* RuCuAl (Imma), +1% uniaxial strain along [001]: r²SCAN V/N 13.0 A^3/atom
* CaLiSb2 (I4/mmm): optB88-vdW (remark: doubtful: it includes the strain energy of another functional's geometry) formation energy from the elements -0.66 eV per atom
* TiCo₈ (I4/mmm): r²SCAN (remark: doubtful: it includes the strain energy of another functional's geometry) formation energy from the elements -0.06 eV per atom
* BaSnO₃ (R3̄), at 10 gigapascals: vdW-DF2 V/N 15.9 A^3/atom; vs expt.: BaSnO3 (Pm-3m) at ambient pressure: volume = 13.87 Å³/atom (diffraction)